SrPbNb2O6 (P4/mmm) ((001) biaxial strain, ε = +3%) was studied in optB86b-vdW, where its mean density of states in a window of roughly ±0.2 eV centred on EF equals 0.334 states/eV per atom, its energy relative to the unstrained structure equals 25.21 meV/atom and its average in-plane normal stress (+ tensile, − compressive) equals 9.896 GPa. bixbyite In2O3 (Ia-3) was studied in PBEsol, where its ΔEf equals -1.7 eV/atom. When it is measured, the formation enthalpy is -926 kJ/mol (C-M2O3 type, 298 K). K2CuCl4 (P4/mmm) (same cell size and shape as K2PdCl4) was studied in r2SCAN, where its total magnetic moment per atom equals 0.1 μB per atom. LaAs (F-43m) was studied in PBE+D3(BJ), where its energy relative to the rock-salt phase equals 596.1 meV/atom. Hf4ZrC5 (R-3m) (+2% biaxial strain parallel to (0001), zero out-of-plane strain) was studied in PBE, where its mean NN distance equals 2.358 Å, its minimum first-shell distance around C equals 2.354 Å and its first-shell C bond distance (max.) equals 2.378 Å. WMo2Si6 (C222) (-4.5% axial strain in the [010] direction) was studied in PET-OMAD-S (machine-learned potential), where its energy relative to the unstrained structure equals 33.22 meV/atom and its σ (uniaxial, tension positive) equals -19.32 GPa. CuGaSi (P4/nmm) ((001) biaxial strain, ε = -3%) was studied in PET-MAD-S 1.6 (machine-learned potential), where its energy relative to the unstrained structure equals 6.943 meV/atom and its average in-plane normal stress (+ tensile, − compressive) equals -2.383 GPa. Within PBEsol, BaSrZr2O6 (P-6m2) is found to have a V/N of 16 A^3/atom. Within PBE, Sn2HgSeTe2 (P-3m1) (-1.5% biaxial strain parallel to (0001), zero out-of-plane strain) is found to have a mean NN distance of 3.048 Å, a minimum first-shell distance around Hg of 3.085 Å and a first-shell Hg bond distance (max.) of 3.085 Å. SrZrO3 (P4mm) (under 9 GPa) was studied in PBE, where its unit-cell edge length a equals 4.093 Å, its lattice constant c equals 4.126 Å, its crystallographic density Dx equals 5.449 g/cm^3, its mean NN distance equals 2.169 Å, its minimum first-shell distance around O equals 2.009 Å and its first-shell O bond distance (max.) equals 2.118 Å. Experimentally, SrZrO3 (Pnma) at ambient pressure has a density of 5.45 g/cm³. KBiHf2O6 (Amm2) ((001) biaxial strain, ε = +3%) was studied in HSE06@PBE, where its calculated band gap equals 4.8 eV. Within PBEsol, AlAsO4 (I-4) (-2% axial strain in the [001] direction) is found to have an average lateral strain of 0.759 %. HfZr2TiO8 (C222) ((001) biaxial strain, ε = -3%) was studied in HSE06, where its calculated direct band gap equals 4.460 eV. Sr2TaSnO6 (C2/m) was studied in revPBE, where its mean density of states in a window of roughly ±0.2 eV centred on EF equals 0.219 states/eV per atom. Within PBEsol, Ta2MoLi (Fm-3m) (same cell size and shape as Ta2MoZn) is found to have a mean NN distance of 2.755 Å and a ⟨dNN⟩ (Li site, 8-fold coordination) of 2.755 Å. InAlO3 (R32) ((11-20) biaxial strain, ε = -2.25%) was studied in PBE+D3(BJ), where its electron effective mass equals 0.26 m_e. Within rSCAN, Sn6Ge3Si (R3m) (+1.6% biaxial strain parallel to (0001), zero out-of-plane strain) is found to have a calculated band gap of 0.0 eV. Within PBEsol, Ni3TeO6 (R3) is found to have a calculated band gap of 0.2 eV. As measured, Ni3TeO6 (R3) has an optical gap of 2.6 eV (roughly, the onset of strong interband transitions, at 4.2 and 300 K, from optical transmittance, on a single crystal). Within PBE, V2TaNbO8 (Immm) (nonmagnetic calculation) is found to have a V/N of 11 A^3/atom. HgMg3S2Te2 (P3m1) was studied in PET-OMat-S (machine-learned potential), where its lowest ω_opt(Γ) (< 0 if imaginary) equals 23.39 cm-1. cubic perovskite BaTiO3 ((001) biaxial strain, ε = +1.6%) was studied in PBE, where its V/N equals 13 A^3/atom. When unstrained BaTiO3 (Pm-3m) is measured, the volume is 12.89 Å³/atom (diffraction). CuAu-ordered AlGaAs2 (P-4m2) was studied in PET-OMAD-S (machine-learned potential), where its V/N equals 23 A^3/atom. Within PBE+D3(BJ), an isolated sheet of PbO is found to have an IP of 4.7 eV. Within PET-OMAD-S (machine-learned potential), HfSi5C6 (P3m1) is found to have a lowest ω_opt(Γ) (< 0 if imaginary) of -40.24 cm-1.